{"compound": "Al2O3: α-Al2O3 with 1 C and 2 H added, structure 656609", "method": "Our DFT code (PBEsol)", "energy difference ΔE with respect to the starting configuration [eV]": -7.07}
{"compound": "ThCu4Al8", "space_group": "I4/mmm", "system": "H(i) center", "method": "r2SCAN", "H–host binding energy for a single guest atom [eV]": -0.61, "volume occupied by a single inserted H atom [Å3]": 1.8, "change in total cell magnetisation on addition of one hydrogen atom [μ_B]": 0.00}
{"compound": "AlN: AlN with 1 B, 1 Sc and 1 H added, and 2 Al removed, in charge state −1, structure 7a395b", "method": "Our DFT code (PBEsol)", "energy difference ΔE with respect to the starting configuration [eV]": -1.82}
{"compound": "KGaGeTe4", "space_group": "I-4", "method": "r2SCAN", "net spin moment [μB/atom]": 0.00}
{"compound": "NaGaSiTe4", "space_group": "I-4", "method": "r2SCAN+rVV10", "ρ_calc [g/cm3]": 4.32, "energy relative to competing phases [meV atom⁻¹]": 106, "cohesive energy E_c [eV atom⁻¹]": 3.06}
{"compound": "Rb2Pt3S4", "space_group": "Fmmm", "method": "r2SCAN", "ρ_calc [g/cm3]": 6.42, "energy relative to competing phases [meV atom⁻¹]": -2, "cohesive energy E_c [eV atom⁻¹]": 4.23}
{"compound": "MnBrCl", "space_group": "C2/m", "method": "r2SCAN+rVV10", "exfoliation energy excluding the vdW contribution [meV/Å^2]": 1.9}
{"compound": "LiMo4B4", "space_group": "P-4m2", "method": "r2SCAN+rVV10", "average volume per atom [Å3/atom]": 10.8}
{"compound": "Be-doped BP (10^19.55 cm⁻³) grown at 1100 °C with an anion share of 0.6", "method": "VASP (PBEsol)", "log10 hole carrier concentration (cm-3)": 19.55, "acceptor binding energy [eV]": 0.0710, "thermodynamic supersaturation [eV]": 0.0669}
{"compound": "Rh3Au/Ir/Pt(111) at −1% strain, 150 °C", "method": "RPBE harmonic vibrations", "C–O stretching wavenumber of CO adsorbed at a top site [1/cm]": 2025}
{"compound": "Cr3Si-type Ti3Pt", "system": "(221) slab", "method": "r2SCAN+rVV10", "specific surface energy [J m-2]": 2.54}
{"compound": "Ca5Pt2", "space_group": "C2/c", "method": "r2SCAN", "ρ_calc [g/cm3]": 4.82, "energy relative to competing phases [meV atom⁻¹]": -5, "cohesive energy E_c [eV atom⁻¹]": 3.85, "density of states at the Fermi level [per eV per atom]": 0.53}
{"compound": "ZrTa6B14", "space_group": "P6/m", "system": "compare: mixture", "method": "RPBE", "V_0 (RPBE) [Å3/atom]": 9.49, "energy of formation E_f at the RPBE level [eV atom⁻¹]": -0.690}
{"compound": "KBaP7", "space_group": "P21/m", "method": "HSE06", "calculated band gap E_g [eV]": 2.34}
{"compound": "monoclinic ferroelectric tin thiohypodiphosphate", "method": "r2SCAN+rVV10", "ρ_calc [g/cm3]": 3.50, "energy relative to competing phases [meV atom⁻¹]": -26, "cohesive energy E_c [eV atom⁻¹]": 3.68, "measured": "density = 3.54 g/cm³ (298 K)"}
{"compound": "LaPd", "space_group": "Pnma", "method": "r2SCAN", "calculated band gap E_g [eV]": 0.00}
{"compound": "lead iodide", "space_group": "P63/mmc", "method": "r2SCAN+rVV10", "average volume per atom [Å3/atom]": 41.8, "measured": "PbI2 (R-3m): volume = 41.84 Å³/atom (diffraction)"}
{"compound": "CeZrRe4", "space_group": "P-3m1", "method": "PBE", "average volume per atom [Å3/atom]": 18.3}
{"compound": "potassium calcium bromide", "space_group": "Cmcm", "method": "r2SCAN", "ρ_calc [g/cm3]": 3.28, "energy relative to competing phases [meV atom⁻¹]": -11, "cohesive energy E_c [eV atom⁻¹]": 3.59}
{"compound": "4H-SiC, doped with 10^19.1 cm⁻³ B, grown at 1400 °C with anion share 0.9 and 10^−1 bar of hydrogen", "method": "Our DFT code (r2SCAN)", "remark": "hydrogen from H2 or its compound with the anion, whichever gives it the lower chemical potential", "log10 hole carrier concentration (cm-3)": 18.29, "acceptor binding energy [eV]": 0.165, "thermodynamic supersaturation [eV]": 0.407}
{"compound": "cadmium metagermanate ilmenite", "space_group": "R-3", "method": "DD-r2SCANH with spin-orbit coupling", "calculated band gap E_g [eV]": 4.40}
{"compound": "CsAu(IO3)4", "space_group": "C2", "method": "r2SCAN", "ΔH_f [eV atom⁻¹]": -0.45}
{"compound": "Ni(111)-supported Ni3Pd overlayer (strain −1.3%)", "method": "RPBE", "ε_d − E_F [eV]": -1.49, "lowest exchange energy E_ex with the second layer [eV]": 0.61, "OH scaling-relation residual [eV]": 0.02}
{"compound": "Fe2P-type Pt2Ge", "method": "r2SCAN", "ΔH_f [eV atom⁻¹]": -0.36}
{"compound": "Li4CaCdO4", "space_group": "P2/m", "method": "DD-r2SCANH with spin-orbit coupling", "calculated band gap E_g [eV]": 5.96}
{"compound": "Cu3GeS3Br", "space_group": "Pm", "method": "r2SCAN", "average volume per atom [Å3/atom]": 19.4}
{"compound": "AgAlO2", "space_group": "P63/mmc", "method": "r2SCAN+rVV10", "ΔH_f [eV atom⁻¹]": -2.23}
{"compound": "Nb5AlSn3", "space_group": "P63/mcm", "system": "O(i) center", "method": "r2SCAN", "O–host binding energy for a single guest atom [eV]": 1.48, "volume occupied by a single inserted O atom [Å3]": 12.9, "change in total cell magnetisation on addition of one oxygen atom [μ_B]": 0.00}
{"compound": "Br|Ge1Si1|CN at −1.5% strain with 24×10¹² electrons per cm²", "method": "Our DFT code (LDA, rigid bands)", "energy-gap Stark shift [meV]": 63, "applied gate voltage [V]": 1.38, "capacitance-equivalent thickness t_CET [nm]": 1.38}
{"compound": "Ti2Ga2C", "space_group": "R-3m", "method": "r2SCAN", "ΔH_f [eV atom⁻¹]": -0.64}
{"compound": "beryllium carbide", "space_group": "Fm-3m", "method": "r2SCAN+rVV10", "ΔH_f [eV atom⁻¹]": -0.30, "measured": "formation enthalpy = -27.96 kcal/mol (298.15 K)"}
{"compound": "LaYS3", "space_group": "Pnma", "system": "P on S's site", "method": "r2SCAN+rVV10, against HSE06's band edges", "donor depth below E_c [eV]": 1.88, "dopant's acceptor transition level relative to the VBM [eV]": 1.39, "deepest defect transition level, from the nearer of the VBM and CBM [eV]": 1.39}